Computed values

r²SCAN run on triclinic SnSi2GeO8 (space group P1, triclinic) (remark: doubtful) finished: hole mass (harmonic mean over directions) = 3.286 m_e
HSE06@PBE run on orthorhombic BiPO4 (space group Cmcm, orthorhombic) finished: calculated band gap = 5.16 eV [experiment: BiPO4 (phase not stated): band gap = 4.2 eV (approximate value)]
PBE run on cubic Zn3Mn (space group Pm-3m, cubic) (remark: not the ground state) finished: volume = 13.9 Å³ per atom [experiment: volume = 14.38 Å³/atom (diffraction)]
GFN1-xTB (tight binding) run on trigonal SiGe (space group P3m1, trigonal) finished: volume = 23.1 Å³ per atom
r²SCAN run on monoclinic SnCdO3 (space group C2/m, monoclinic), +2.4% uniaxial strain along [010], other dimensions held (remark: doubtful) finished: hole mass (harmonic mean over directions) = 2.462 m_e
LAK run on monoclinic NbTaN (space group Cm, monoclinic), -1.6% biaxial strain in the (001) plane finished: density of states within about 0.2 eV of the Fermi level = 0.331 states/eV per atom
LAK run on Ga3B2N5 (space group I-4m2), +4.5% shear strain between [001] and [110] finished: hole mass (harmonic mean over directions) = 0.533 m_e, energy relative to the unstrained cell = 10.60 meV/atom, shear stress = 7.925 GPa
PBEsol run on orthorhombic Hf2Si2CGe3 (space group Amm2, orthorhombic) finished: calculated band gap = 0.00 eV
TPSS run on monoclinic Ru6Ta5Ti (space group P2/m, monoclinic) finished: calculated band gap = 0.00 eV
PBEsol run on monoclinic Mo2NbSe4 (space group C2/m, monoclinic), +3% uniaxial strain along [001] finished: volume = 18.5 Å³ per atom
PET-OMat-S (machine-learned potential) run on grattarolaite (Fe3PO7), -1.5% biaxial strain in the (0001) plane (remark: not the ground state; without LO-TO splitting) finished: highest zone-center phonon frequency = 1035 cm⁻¹
SevenNet-0 (machine-learned potential) run on CoPdCu (space group P-3m1), -1.5% biaxial strain in the (0001) plane finished: energy relative to the unstrained cell = 6.030 meV/atom, mean in-plane stress, positive in tension = -5.185 GPa
MACE-MPA-0 (machine-learned potential) run on monoclinic CdSnTe2 (space group C2/m, monoclinic), on the lattice of SnGeTe2 finished: lowest optical phonon at the zone centre (negative if imaginary) = 45.82 cm⁻¹
MACE-MPA-0 (machine-learned potential) run on monoclinic Zn4Cd2S3Te3 (space group Cm, monoclinic), +3% biaxial strain in the (001) plane finished: energy relative to the unstrained cell = 9.076 meV/atom, mean in-plane stress, positive in tension = 1.787 GPa
PET-OMat-S (machine-learned potential) run on rhombohedral Ge2SSe (space group R-3m, rhombohedral) finished: volume = 21.4 Å³ per atom
PBEsol run on LiAuSb (space group P4/nmm), -3% biaxial strain in the (100) plane finished: volume = 21.1 Å³ per atom
r²SCAN run on tetragonal Mo3Ta3N4 (space group P4mm, tetragonal), -0.5% uniaxial strain along [110] finished: density of states within about 0.2 eV of the Fermi level = 0.298 states/eV per atom, energy relative to the unstrained cell = 0.569 meV/atom, uniaxial stress, positive in tension = -3.205 GPa
EAM (force field) run on orthorhombic Ni5Pt3CoFe3 (space group Pmm2, orthorhombic) finished: bulk modulus = 188 GPa
HSE06 run on monoclinic SnHfTe2Se2 (space group C2, monoclinic), +1.5% uniaxial strain along [100], other dimensions held finished: calculated smallest direct gap = 1.019 eV
SevenNet-0 (machine-learned potential) run on orthorhombic CdMgHF3 (space group Cmcm, orthorhombic) finished: bulk modulus = 64 GPa
PBEsol run on orthorhombic CuAuLa2Se4 (space group Pma2, orthorhombic), -3.6% biaxial strain in the (001) plane finished: lattice constant a = 7.418 Å, lattice constant b = 7.316 Å, lattice constant c = 6.692 Å, density = 7.812 g/cm³, mean distance to the nearest neighbour = 2.597 Å, shortest distance from Se to its first shell of neighbours = 2.395 Å
PBE run on monoclinic ZrHf7C8 (space group C2/m, monoclinic), at 5 GPa finished: calculated band gap = 0.00 eV
SevenNet-l3i5 (machine-learned potential) run on monoclinic PbNbSi2Ge4 (space group Pm, monoclinic) (remark: without LO-TO splitting) finished: highest zone-center phonon frequency = 354 cm⁻¹
r²SCAN run on SnZrSe4, two-dimensional structure, +2% uniaxial strain in its plane, at right angles to a shortest lattice vector finished: density of states within about 0.2 eV of the Fermi level = 0.163 states/eV per atom
r²SCAN run on rhombohedral ZrAl2MgO6 (space group R32, rhombohedral) finished: volume = 9.4 Å³ per atom
PBEsol run on MoS2, two-dimensional structure finished: work function = 5.73 eV
PET-MAD-S 1.6 (machine-learned potential) run on trigonal MoTiN2 (space group P3m1, trigonal) finished: volume = 11.7 Å³ per atom
PET-OMat-S (machine-learned potential) run on Ca3BN3 (space group P4/mmm) finished: volume = 14.8 Å³ per atom [experiment: volume = 14.78 Å³/atom (diffraction)]
LDA run on orthorhombic IrRuO4 (space group Cmmm, orthorhombic), -1.6% biaxial strain in the (010) plane finished: calculated band gap = 0.00 eV
PBE run on RbAsF6 (space group R-3), at 12 GPa finished: volume = 12.6 Å³ per atom
EAM (force field) run on rhombohedral Al2Cu4AgNi (space group R3m, rhombohedral), +0.8% uniaxial strain along [11-20] finished: energy relative to the unstrained cell = -0.099 meV/atom, uniaxial stress, positive in tension = -0.156 GPa
PBEsol run on tetragonal BiAuCs2Br6 (space group P4/mmm, tetragonal), at 3 GPa finished: volume = 32.7 Å³ per atom